Simulation summary

Measurements on Sb2Se3 (Pnma) find a volume of 26.92 Å³/atom (diffraction). r2SCAN+rVV10 predicts that orthorhombic Sb2Se3 [Pnma] has a volume of 27.8 Å3/atom.
r2SCAN+rVV10 predicts that TiNb<sub>2</sub>S<sub>4</sub> [No. 51] has a G-modulus of 80 GPa and a tensile modulus of 193 GPa.
r2SCAN+U predicts that In<sub>2</sub>CrO<sub>3</sub> [No. 14] has a volume of 15.4 Å3/atom.
r2SCAN+rVV10 gives TiWS4 [Cm] (remark: the magnetic order is undecided) a magnetization M of 0.02 Bohr magnetons per atom.
r2SCAN+U gives BaCuO2 [Cmcm] a ρ<sub>calc</sub> of 5.86 g/cc and an energy above the lowest-energy combination of other phases of -25 meV per atom.
In experiments on Mg3P2 (Ia-3), the formation enthalpy is -464.6 kJ/mol (298 K, relative to white phosphorus). In experiments on Mg3P2 (Pn-3m), the volume is 20.75 Å³/atom (diffraction). the learned potential PET-MAD, at its own relaxed structure and not DFT's gives Mg<sub>3</sub>P<sub>2</sub> [No. 167] a V<sub>0</sub> (MLIP-relaxed structure) of 20.84 Å3/atom, a MLFF-predicted E<sub>form</sub> after MLFF relaxation of -0.731 eV per atom and a machine-learned force field energy above the hull of competing phases at MLFF-optimised geometries of 92 meV per atom.
r²SCAN gives Fe<sub>2</sub>Co<sub>4</sub>AlGe [No. 123] a maximum local magnetic moment of 3.04 Bohr magnetons, a μ_0M_s of 1.40 T, a magnitude of the spin polarization at the Fermi level of 100 % and an energy gain of the FM state over the most stable alternative spin configuration of 307 meV per magnetic atom.
r2SCAN+rVV10 gives AgBiTeSe [No. 62] a ρ<sub>calc</sub> of 7.19 g/cc, an energy above the lowest-energy combination of other phases of 72 meV per atom and an atomisation energy per atom of 2.93 eV per atom.
r²SCAN gives Mn<sub>4</sub>Ni<sub>2</sub>As [No. 123] a volume of 14.8 Å3/atom.
r2SCAN+rVV10 predicts that Bi<sub>3</sub>NbO<sub>5</sub> [No. 7] has a volume of 16.7 Å3/atom.
r2SCAN+rVV10 gives GeSiS [No. 17] a volume of 22.2 Å3/atom.
the relaxation of a second structure type (r2SCAN+rVV10) gives tetragonal CaSnN2 [I-42d, #122] a DFT band gap change on transformation to the α-NaFeO<sub>2</sub>-type structure of 0.53 eV and a relative volume change on going to the α-NaFeO<sub>2</sub>-type phase of -16.5 %.
r²SCAN predicts that Nb5B3 [P63/mmc] has a ρ<sub>calc</sub> of 7.22 g/cc, an energy above the lowest-energy combination of other phases of 272 meV per atom, an atomisation energy per atom of 6.74 eV per atom and a N(E<sub>F</sub>) of 0.62 per eV per atom.
r2SCAN+rVV10 predicts that Ga<sub>2</sub>SbAs<sub>3</sub> [No. 36] has a ρ<sub>calc</sub> of 5.32 g/cc, an energy above the lowest-energy combination of other phases of 55 meV per atom and an atomisation energy per atom of 3.25 eV per atom.
r2SCAN+rVV10 gives rhombohedral BiAlO<sub>3</sub> [No. 161] a magnetization M of 0.00 Bohr magnetons per atom.
r2SCAN+U+rVV10 predicts that InCrBr7 [P63/mmc] has a calculated E<sub>g</sub> of 0.00 eV.
r²SCAN predicts that GdZrO4 [P-1] has a calculated smallest direct gap of 3.98 eV.
r2SCAN+rVV10 gives In<sub>3</sub>P<sub>2</sub> [No. 8] (no spin) a volume of 25.8 Å3/atom.
r²SCAN predicts that Sc<sub>2</sub>Ta<sub>3</sub>Ir<sub>5</sub> [No. 123] has a magnetization M of 0.00 Bohr magnetons per atom.
HSE06 predicts that La<sub>4</sub>Fe<sub>6</sub>O<sub>15</sub> [No. 8] has a calculated E<sub>g</sub> of 3.28 eV.
r2SCAN+rVV10 gives In<sub>13</sub>P<sub>11</sub>S<sub>3</sub> [No. 143] a compression modulus of 54 GPa.
r2SCAN+U gives VTcO<sub>4</sub> [No. 109] a ρ<sub>calc</sub> of 5.62 g/cc, an energy above the lowest-energy combination of other phases of -9 meV per atom and a N(E<sub>F</sub>) of 0.05 per eV per atom.
r²SCAN gives BaMn<sub>3</sub>Se<sub>4</sub> [No. 40] a calculated E<sub>g</sub> of 2.02 eV.
In experiments on Er2Mn2O7 (Fd-3m), the volume is 10.94 Å³/atom (diffraction). r2SCAN+U gives pyrochlore Er<sub>2</sub>Mn<sub>2</sub>O<sub>7</sub> a volume of 10.8 Å3/atom.
r²SCAN gives Mn<sub>3</sub>SiB [No. 221] a G-modulus of 71 GPa and a tensile modulus of 162 GPa.
r2SCAN+U predicts that NiSi<sub>2</sub>O<sub>5</sub> [No. 13] has a maximum local magnetic moment of 1.70 Bohr magnetons, a μ_0M_s of 0.00 T and an energy gain of the FM state over the most stable alternative spin configuration of -1 meV per magnetic atom.
the RPA on formation and cohesion (on r2SCAN's orbitals) predicts that Be<sub>2</sub>SiC<sub>2</sub> [No. 115] has a random-phase-approximation (RPA) formation energy of -0.11 eV per atom and a cohesive energy in the random-phase approximation of 5.13 eV per atom.
r²SCAN gives SrFe<sub>4</sub>Si<sub>2</sub>P<sub>2</sub> [No. 139] an E<sub>f</sub> of -0.51 eV per atom.
r2SCAN+U+rVV10 predicts that FePdSbO<sub>5</sub> [No. 14] has a volume of 12.1 Å3/atom.
r²SCAN predicts that Nb<sub>2</sub>NiAl<sub>3</sub> [No. 194] has a G-modulus of 120 GPa and a tensile modulus of 291 GPa.
r²SCAN gives full-Heusler Ni<sub>2</sub>NbSn(221) (no spin) a work function of 4.60 eV.
r²SCAN gives Ba2BiGaO6 [Fm-3m] a G-modulus of 81 GPa and a tensile modulus of 203 GPa.